According to PBEsol, 2H-cuprous aluminate (remark: without LO-TO splitting) has a highest phonon wavenumber at q = 0 (without LO–TO splitting) of 835 cm-1. When CuAlO2 (rhombohedral delafossite, R-3m) is measured, the highest zone-centre phonon is 767.2 cm⁻¹ (Raman spectroscopy).